Computed values

With SOGGA, we obtain for Pb2Ga2O5 (Immm) a computed band gap of 1.74 eV.
Calculations on Sn₄Se₃SC₄N₄F₄ (Pm, no. 6) with HSE06 hybrid DFT yield a computed band gap of 3.31 eV.
With optB88-vdW, we obtain for TiCu2Ga5 (I4/mmm) a computed band gap of 0.00 eV.
Calculations on PbNbO₃ (Pm3̄m, no. 221) with PBEsol+DMFT yield a computed band gap of 0.00 eV.
Calculations on VSe3 (Cmcm) (at 1 GPa) with PBEsol+DMFT yield a computed band gap of 0.00 eV.
Calculations on LuCrB₄ (Cmmm, no. 65) (lattice parameters set to ScCrB₄ values) with vdW-DF-cx yield a computed band gap of 0.00 eV.
With DFT-LDA, we obtain for TaNbCo₃Cu (R3m, no. 160) a computed band gap of 0.00 eV.
With HSE06 hybrid DFT, we obtain for Sr₄CuAuSb₂ (P4/mmm, no. 123) a computed band gap of 0.41 eV.
Calculations on KGaTe2 (I-42d) (on the lattice of AgGaTe2) with rSCAN yield a computed band gap of 2.28 eV.
With HSE06+D3(BJ), we obtain for C₃H₆N₈O₆ (P1̄, no. 2) a computed band gap of 3.37 eV.
Calculations on Rb₂LaBiTe₄ (P2/m, no. 10) (at p = 1 GPa) with RS-DDH yield a computed band gap of 2.16 eV.
Calculations on CaSnSb₂O₈ (C2/m, no. 12) (lattice parameters set to SrSnSb₂O₈ values) with GW (G0W0@r2SCAN) yield a computed band gap of 3.50 eV.
Calculations on aluminum sulfide (Al₂S₃) (I4₁md, no. 109) (lattice parameters set to Al₂Se₃ values) with HSE06 hybrid DFT yield a computed band gap of 4.07 eV. In the lab, unstrained Al2S3 (wurtzite) shows a band gap of 4.1 eV (298 K).
Calculations on Ge₆SiC (P3m1, no. 156) (-3.6% (0001) biaxial strain) with HSE06 hybrid DFT yield a computed band gap of 0.00 eV.
With HSE06+D3, we obtain for Bi₃S₃O₂ (I4/mmm, no. 139) (at p = 2 GPa) a computed band gap of 0.67 eV.
Calculations on bcc tin (Im3̄m, no. 229) (at p = 3 GPa) with HSE03 yield a computed band gap of 0.00 eV. Measurements on Sn (Fd-3m) at ambient pressure find a band gap of 0 eV (at an unstated temperature).